Task: estimate the DFT-r2SCAN result for the Sc-Au-Tl compound Sc5Au4Tl (P4/mmm).
Answer: magnetic moment 0.0 μB per atom

Task: estimate the r²SCAN+rVV10 result for CdGe2I6 (P-31m).
Answer: shear modulus 10 GPa and Young's modulus 24 GPa

Q: What does the study of adsorption in HSE06+D4 (starting from r²SCAN's structures) give for the (100) surface of Pd2Sn (Pnma)?
A: The adsorption energy of H by HSE06+D4 is -0.10 eV, the adsorption energy of CO by HSE06+D4 is -1.28 eV and the adsorption energy of H less that of CO by HSE06+D4 is 1.18 eV.

Q: What does DFT-r2SCAN give for a neutral vacancy on the Sn sublattice in platinum tin antimonide (Pt3Sn2Sb) (Cmcm)?
A: The change of the net moment by a vacancy is 0.00 μB.

Experimentally, ZrSiO4 (I41/amd) has a highest zone-centre phonon of 1008 cm⁻¹ (zircon, tetragonal, Raman spectroscopy).
Q: What does DFT-r2SCAN give for ZrSiO4 (zirconium silicate) (I4_1/amd) (remark: without LO-TO splitting)?
A: The highest zone-center phonon is 1011 cm⁻¹.

Task: estimate the r²SCANh result for Zn8Ge8Te7SeO48 (P312).
Answer: magnetic moment 0.0 μB per atom

Q: What does an optimally tuned hybrid (PBE-based) give for bismuth copper tungsten oxide (BiCuW2O8) (P-1)?
A: The tuned share of exact exchange at short range is 34.6 % and the spread of the Wannier function that it's tuned on is 0.65 Å².

Q: What does the study of adsorption in HSE06+D4 (starting from r²SCAN+rVV10's structures) give for the (110) surface plane of indium tin telluride (In2SnTe) (I-42d)?
A: The adsorption energy of O by HSE06+D4 is 0.62 eV, the adsorption energy of S by HSE06+D4 is -0.36 eV and the adsorption energy of O less that of S by HSE06+D4 is 0.985 eV.

Q: What does r²SCAN+rVV10 give for SrMg2Ag4 (I4/mmm)?
A: The bulk modulus is 61 GPa.

Q: What does DFT-r2SCAN give for Sc3CS2 (Immm)?
A: The magnetic moment is 0.0 μB per atom.

Q: What does r²SCAN+rVV10 give for orthorhombic cadmium stannate?
A: The shear modulus is 54 GPa and the Young's modulus is 146 GPa.

Q: What does DFT-r2SCAN give for the Ni-Pt compound Ni8Pt (I4/mmm)?
A: The density is 11.02 g/cm³, the energy above competing phases is 8 meV/atom, the cohesive energy is 4.78 eV/atom and the states at Fermi level is 1.18 per eV per atom.

Q: What does r²SCAN+rVV10 give for the (211) surface of AgHg2BSe4 (I-4)?
A: The surface energy is 0.4 J/m².

Q: What does r²SCAN+rVV10 give for the (010) surface of CuMgInTe3 (Cm)?
A: The surface energy is 0.5 J/m².

Task: estimate the revTPSS result for the Pt-In compound PtIn (C2/m).
Answer: magnetic moment 0.0 μB per atom

Q: What does optB86b-vdW give for lead selenide (PbSe3) (P2_1/m)?
A: The formation energy is -0.2 eV per atom.

Task: estimate the r²SCAN+rVV10 result for lithium scandium sulfide (Li3Sc5S8) (R-3m).
Answer: volume 17 Å³ per atom

Task: estimate the DFT-PBEsol result for RuZn15Sn16Sb32 (P-4).
Answer: volume 31 Å³ per atom

Task: estimate the DFT-r2SCAN result for calcium europium indium nitride (Ca2Eu2In2N) (I4_1/amd).
Answer: formation energy -0.8 eV per atom

Task: estimate the r²SCAN+U+rVV10 result for Ni7GeO16 (P-3m1).
Answer: formation energy -0.8 eV per atom

Task: estimate the DFT-r2SCAN result for the (02-21) surface plane of magnesium nickel silicide (MgNi6Si4) (R-3m) (spin-unpolarized).
Answer: work function 4.5 eV

In experiments on ZnTiO3 (R-3), the formation enthalpy is -309.1 kcal/mol (298 K).
Task: estimate the DFT-r2SCAN result for ecandrewsite (zinc metatitanate).
Answer: formation energy -2.7 eV per atom

Q: What does DFT-r2SCAN give for Al4GeS4 (F-43m)?
A: The magnetic moment is 0.0 μB per atom.

Task: estimate the DFT-r2SCAN result for Zr15GeO32 (P1).
Answer: formation energy -3.6 eV per atom